Simulation summary

DFT (PBE) run on Ge1 O6 Zr2 (space group C2, No. 5) finished: B0 = 7 GPa
DFT (r2SCAN) run on B1 cesium fluoride, at 4 GPa finished: volume = 24.3 Å³/atom [measured: CsF (Fm-3m) at ambient pressure: volume = 27.11 Å³/atom (diffraction)]
DFT (r2SCAN) run on Al1 In1 S3 (space group P6_3/mmc, No. 194) finished: computed bandgap = 1.82 eV
DFT (PBEsol) run on Ge2 Pd1 Pt2 (space group Amm2, No. 38), at 2.5 GPa finished: volume = 15.8 Å³/atom
PET-MAD-S 1.6 (machine-learned potential) run on Ge1 Si3 Ti2 V2 (space group Pm, No. 6) finished: B0 = 150 GPa
HSE06@PBE run on Ga1 In1 P2 (space group P3m1, No. 156) finished: computed minimum direct band gap = 1.353 eV [measured: Ga0.5In0.5P (alloy, F-43m): band gap = 1.9 eV (298 K, direct, random alloy (disordered Ga/In))]
DFT (PBEsol) run on ScCo4Al8 (space group I4/mmm), -0.8% biaxial strain in the (110) plane finished: volume = 13.4 Å³/atom
DFT (PBEsol) run on CrN (space group I4/mmm), at 2.5 GPa (remark: doubtful) finished: electronic DOS in a window of about ±0.4 eV centered on the Fermi energy = 0.642 states/eV per atom
MACE-MPA-0 (machine-learned potential) run on Nb2 Ru5 Ti3 (space group P2/m, No. 10), +0.8% uniaxial strain along [100] finished: volume = 15.2 Å³/atom
DFT (PBEsol) run on Fe2Mn (space group I4/mmm), -1.5% uniaxial strain along [110] (remark: doubtful) finished: volume = 10.4 Å³/atom
PET-OMat-S (machine-learned potential) run on Pt1 Ru2 (space group P-62m, No. 189) finished: formation energy per atom = 0.05 eV atom⁻¹
DFT (PBE) run on SiO2 (space group Fd-3m) finished: a-axis length = 7.454 Å, density = 1.927 g/cc, mean distance to the closest neighbouring atom = 1.614 Å [measured: a = 7.13 Å (high cristobalite (cubic), high-temperature form, called alpha in source), density = 2.19 g/cm³ (β-cristobalite)]
PBE+D3(BJ) run on hafnium disulfide (space group P-3m1, No. 164), on the lattice of HfSe2 finished: computed minimum direct band gap = 1.942 eV
DFT (PBEsol) run on molybdenum diselenide, nanosheet, -1% biaxial strain in its plane (remark: without LO-TO splitting) finished: highest phonon wavenumber at q = 0 (without LO–TO splitting) = 358 cm⁻¹
TPSS run on Nb1 O10 Ta3 (space group Pm, No. 6) (remark: doubtful: it includes the strain energy of another functional's geometry) finished: formation energy per atom = -2.73 eV atom⁻¹
SevenNet-l3i5 (machine-learned potential) run on AuCuSn8 (space group C222), +1% biaxial strain in the (001) plane finished: volume = 25.7 Å³/atom